Experiment gives Pd3Sn (Pm-3m) a volume of 15.61 Å³/atom (diffraction). PBEsol predicts that L12 Pd3Sn has a cell volume per atom of 15.7 Å3/atom.